Simulation summary

r2SCAN predicts that the (010) surface of indium gallium tin oxide InGa2SnO6 (space group Pnnm, no. 58) has a γ_surf of 0.59 J/m².

r2SCAN predicts that the Y-Sc-Cu compound Y2ScCu15 (space group P6/mmm, no. 191) has a density ρ of 7.61 g/cm³, a ΔE vs. competing phases of 10 meV atom⁻¹, a crystal binding energy relative to isolated atoms of 4.10 eV atom⁻¹ and a DOS at EF of 0.47 per eV per atom.

r2SCAN predicts that the calcium scandium oxide CaSc4O6 (space group Cmcm, no. 63) has a variation of reflectance R with polarisation at 633 nm of 11 points, an imaginary part of the interband dielectric function averaged over 800–2500 nm of 8.2, an average 700–1350 nm optical absorption per particle volume for a small spherical nanoparticle in water of 22.8 μm² per μm³ and an average 400–700 nm optical absorption per particle volume for a small spherical nanoparticle in water of 26.8 μm² per μm³.

r2SCAN predicts that the copper sulfide Cu2S (space group P43212, no. 96) has a volume of 14.5 Å³ per atom. Experimentally, Cu2S (P43212) has a volume of 15.02 Å³/atom (diffraction).

r2SCAN predicts that the tungsten telluride WTe2 (space group Pnma, no. 62) has a total magnetic moment per atom of 0.00 μ_B/atom.

r2SCAN predicts that Ba4Y3AgAl4O15 (space group P63mc, no. 186) has a lattice thermal conductivity κa at 300 K from r2SCAN BTE calculations of 1.09 W/(m·K), a b-axis lattice thermal conductivity at 300 K from the Boltzmann transport equation with r2SCAN of 1.09 W/(m·K), a c-axis phonon thermal conductivity κph at T = 300 K (Boltzmann transport equation, r²SCAN meta-GGA) of 1.35 W/(m·K), a Λ at κ_cum/κL = 0.5 (r2SCAN phonon BTE, 300 K) of 4.8 nm, a κL (avg., isotopically pure, 300 K, r2SCAN-BTE) of 1.17 W/(m·K) and a four-phonon scattering rate of heat-carrying phonons normalized to their total rate at 300 K (Boltzmann equation, r2SCAN functional) of 12.8 %.

Boltzmann equation in PET-OMat, on a structure that the potential relaxed and DFT didn't gives NdIrTe (space group F-43m) (temperature: 300) an average phonon broadening relative to mode frequency at 300 K from the BTE with a machine-learning force field of 19.76 %.

PBEsol predicts that Mg4HfSn(CN2)2N4 (space group P2/m) has a total magnetic moment per atom of 0.00 μ_B/atom.

r2SCAN predicts that the titanium oxide TiO2 (space group Pbcn, no. 60) has a density ρ of 4.28 g/cm³, a ΔE vs. competing phases of 16 meV atom⁻¹ and a crystal binding energy relative to isolated atoms of 6.77 eV atom⁻¹. As measured, TiO2 (phase not stated) has a density of 4 g/cm³. As measured, TiO2 (rutile, P42/mnm) has a cohesive energy of 6.5805 eV per atom (0 K).

r2SCAN with the gap of HSE06, with independent particles predicts that Ca16Si14BAsN32 (space group P2, no. 3) has a largest principal static electronic refractive index n(0) of 2.11 and a single-oscillator energy E0 of 9.2 eV.

r2SCAN+rVV10 predicts that the calcium nitride Ca2N (space group Pbcn, no. 60) has a density ρ of 2.51 g/cm³, a crystal binding energy relative to isolated atoms of 3.82 eV atom⁻¹ and a DOS at EF of 0.216 per eV per atom.

r2SCAN predicts that ScZr5Be2B10 (space group C2/m) has a density ρ of 5.41 g/cm³, a ΔE vs. competing phases of 23 meV atom⁻¹, a crystal binding energy relative to isolated atoms of 6.56 eV atom⁻¹ and a DOS at EF of 0.22 per eV per atom.

r2SCAN+U predicts that VO2F (space group C2/m) has a volume of 13.6 Å³ per atom.

phonons at Γ and the response to a field (r2SCAN+rVV10) gives HfSnSe3 (space group Pnma) (temperature: 600, bands: hse06, carriers: electrons, doping: 19) a static permittivity entered in the AMSET transport calculation of 21.0 and an effective polar-mode energy Epo of 18 meV.

r2SCAN gives the cubic KTaO3 (100) surface a VBM depth below vacuum of 4.79 eV.

rev-vdW-DF2 gives In2Sb2Te3 (space group R-3m, no. 166) a volume of 31.0 Å³ per atom.

r2SCAN gives the (011) surface of molybdenum silicide MoSi2 (space group Cccm, no. 66) a γ_surf of 2.21 J/m².

r2SCAN+U gives the zinc nickel oxide ZnNi9O10 (space group P-1, no. 2) a density ρ of 6.80 g/cm³ and a ΔE vs. competing phases of 13 meV atom⁻¹.

r2SCAN+rVV10 predicts that Sc3AsSeS (space group P3m1) has a bulk modulus B0 of 96 GPa.

r2SCAN gives NbMo2 (space group I4/mmm) a volume of 16.4 Å³ per atom.

r2SCAN predicts that the (110) surface of CaGa2N2 (space group Pnnm) (remark: perhaps lowered by a distortion) has a γ_surf of 1.33 J/m².

r2SCANh gives the bismuth scandium sulfide BiScS3 (space group Pnma, no. 62) a volume of 22.5 Å³ per atom.

r2SCAN+U gives the tantalum vanadium oxide Ta3V5O20 (space group P4, no. 75) a volume of 12.7 Å³ per atom.

HSE06 predicts that Ag2ZnSiO4 (space group P21, no. 4) has a computed bandgap of 2.37 eV.

r2SCAN predicts that the (100) surface of Pd5Au2O8 (space group Immm) has a γ_surf of 0.13 J/m².

HSE06 gives the cadmium tantalum niobium oxide Cd2TaNbO6 (space group P3, no. 143) a formation energy of -2.22 eV atom⁻¹.

HSE06 predicts that ReRuOsB6 (space group Ama2) has a volume of 8.8 Å³ per atom.

r2SCAN gives the lithium calcium iron arsenide LiCaFeAs2 (space group Cccm, no. 66) a volume of 19.2 Å³ per atom.

r2SCAN's bands fitted to HSE06's (with spin-orbit coupling) gives the sodium copper vanadium oxide NaCu2VO4 (space group I-42m, no. 121) (temperature: 600, bands: hse06, carriers: holes, doping: 19) an input bandgap (HSE06+SOC) of 2.25 eV.

r2SCAN predicts that the Mg-Ni compound MgNi (space group Pm-3m, no. 221) has a formation energy of -0.09 eV atom⁻¹.

r2SCAN+U predicts that the (10-10) surface of tungsten oxide WO3 (space group P63, no. 173) (remark: may be polar) has a γ_surf of 1.88 J/m².

r2SCAN+U predicts that Ag4Ni2TeO7 (space group C2, no. 5) has a bulk modulus B0 of 90 GPa.